Computed values

Compound & Space group & Theory & Result & expt. \\
\hline
CaAgAsO$_4$ & Pnma, #62 & HSE & calculated E$_g$ (direct) 3.49 eV; calculated band gap with SOC 3.42 eV; volumetric mass density 4.55 g cm⁻³; ΔE vs. competing phases -17 meV/atom & - \\
tetragonal LiBO$_2$ & - & HSE & calculated E$_g$ (direct) 9.29 eV & LiBO2 (P21/c): optical gap 7.56 eV (vacuum-UV transmission cutoff) \\
RbHfAsSe & R3m, #160 & HSE & calculated E$_g$ (direct) 2.00 eV; calculated band gap with SOC 0.96 eV & - \\
BaO & Cmcm, #63 & HSE06+D3 & calculated E$_g$ (direct) 4.03 eV; calculated band gap with SOC 3.74 eV; volumetric mass density 6.28 g cm⁻³; ΔE vs. competing phases 123 meV/atom & BaO (Fm-3m): band gap 4.2 eV (single crystal); BaO (NaCl type, Fm-3m): smallest direct gap 3.98 eV (single crystal, 2 K, direct gap at X point); BaO (halite, Fm-3m): density 6.09 g/cm³ (calculated from molar volume) \\
Na$_{12}$BiNb$_3$O$_{16}$ & R3m, #160 & HSE & calculated E$_g$ (direct) 3.94 eV & - \\
BaTa2O6 & Pbam & HSE & calculated E$_g$ (direct) 5.08 eV; calculated band gap with SOC 4.45 eV & BaTa2O6 (orthorhombic): band gap 4.1 eV; BaTa2O6 (tetragonal, P4/mbm): band gap 3.8 eV \\
Cs$_2$SiSb$_2$ & Ibam, #72 & HSE & calculated E$_g$ (direct) 1.60 eV; calculated band gap with SOC 1.21 eV & - \\
MgBe6N4 & P-3m1 & HSE & calculated E$_g$ (direct) 1.32 eV & - \\
monoclinic GaAlO$_3$ & - & HSE & calculated E$_g$ (direct) 5.20 eV & GaAlO3 (alloy, R-3c): band gap 6.45 eV (film, XPS energy-loss onset) \\
NaCl-type SrTe & - & HSE & calculated E$_g$ (direct) 3.29 eV & smallest direct gap 3.6 eV (optical spectroscopy) \\
spinel CaY$_2$S$_4$ & - & HSE & calculated E$_g$ (direct) 3.53 eV & - \\
LiZnGaSi$_3$S$_3$ & P2/m, #10 & HSE & calculated E$_g$ (direct) 1.13 eV & - \\
CuScGaO$_4$ & P2/m, #10 & HSE & calculated E$_g$ (direct) 2.93 eV & - \\
Ca2Ta2O7 & P21 & HSE & calculated E$_g$ (direct) 4.94 eV; calculated band gap with SOC 4.88 eV & - \\
GaAl$_2$P$_3$ & Cmc2$_1$, #36 & HSE & calculated E$_g$ (direct) 2.85 eV & - \\
LaLuSi$_2$B$_2$O$_{10}$ & Pc, #7 & HSE & calculated E$_g$ (direct) 7.35 eV; volumetric mass density 5.24 g cm⁻³; ΔE vs. competing phases 34 meV/atom & - \\
Y2Po3 & Fddd & HSE & calculated E$_g$ (direct) 0.94 eV; calculated band gap with SOC 0.00 eV & - \\
Ga$_3$AlO$_6$ & Pna2$_1$, #33 & r²SCAN+rVV10 & calculated E$_g$ (direct) 3.63 eV & Al0.5Ga1.5O3 (alloy, monoclinic beta, C2/m): band gap 5.15 eV (film, XPS energy loss onset) \\
Mg4CdTe5 & I-4 & HSE & calculated E$_g$ (direct) 2.95 eV & - \\
TaFeRuAl & F-43m & HSE & calculated E$_g$ (direct) 1.36 eV; calculated band gap with SOC 1.12 eV & - \\
ZnCl2 & P-3m1 & HSE & calculated E$_g$ (direct) 5.98 eV & - \\
Si$_9$C$_9$F & P3m1, #156 & HSE & calculated E$_g$ (direct) 3.40 eV & - \\
SrAl$_2$Te$_2$SeS & R3m, #160 & HSE & calculated E$_g$ (direct) 2.54 eV; calculated band gap with SOC 2.38 eV & - \\
Zn(OH)F & Pnma, #62 & HSE & calculated E$_g$ (direct) 4.87 eV & - \\